Computed values

1. Sn3Si4Ge7 (Cm): DFT (LDA) theoretical band gap 0.0 eV
2. Al2PAs (Pmn21): GW (G0W0 from PBE) theoretical band gap 2.4 eV
3. Sc2Al3B3N8 (Pm): r2SCANh theoretical band gap 3.3 eV
4. ordered RuGe0.25Si0.75 (R3): HSE06@PBE (remark: doubtful: the step to a band edge, which was taken from another method's bands, may not hold here) theoretical band gap 0.3 eV
5. In2AlSb3 (I-4m2), lattice fixed to that of Ga2AlSb3: HSE06@PBE theoretical band gap 1.5 eV
6. B2NP (Pmm2): GW (G0W0 from PBEsol) theoretical band gap 2.1 eV
7. NbMo (R-3m): WC theoretical band gap 0.0 eV
8. Pb2ZrTiO6 (Pmm2): rVV10+U theoretical band gap 2.4 eV
9. RuMnPtNi (Pmmm): DFT-PBE theoretical band gap 0.0 eV
10. MoSSe (P-6m2): GW (G0W0 from LDA) (remark: doubtful) theoretical band gap 0.3 eV [measured: MoSSe (Janus 1H monolayer, P3m1): optical gap = 1.75 eV (monolayer, 77 K, photoluminescence)]
11. Janus SnSSe (P3m1), under biaxial strain of +1.6% in the (0001) plane, other dimensions fixed: GW (G0W0 from PBE) theoretical band gap 1.2 eV [measured: SnSSe (alloy, P-3m1): band gap = 1.59 eV (nanostructure, diffuse reflectance)]
12. CdFeC2O6 (R-3): mBJ theoretical band gap 2.3 eV
13. K2NaGaAs2 (Ibam): HSE06@PBE theoretical band gap 1.4 eV
14. BP (F-43m), lattice fixed to that of BAs: r2SCAN+D3(BJ)-ATM theoretical band gap 1.6 eV [measured: unstrained BP (F-43m): band gap = 2.1 eV]
15. MgZnHf2O6 (R3): GW (G0W0 from PBEsol) theoretical band gap 6.4 eV
16. TaNb3P4 (C2), +0.75% uniaxial strain along [100]: DFT-HSE06 theoretical band gap 0.0 eV